| Formula | Space group | experiment | Theory | Remark | Volume [Å³/atom] |
|---|---|---|---|---|---|
| AuYSi | Cmc21 | AuYSi (P63mc): volume = 20.03 Å³/atom (diffraction) | LDA | doubtful: it relaxed to a cell whose proportions differ from the given one's by over 8% | 19.2 |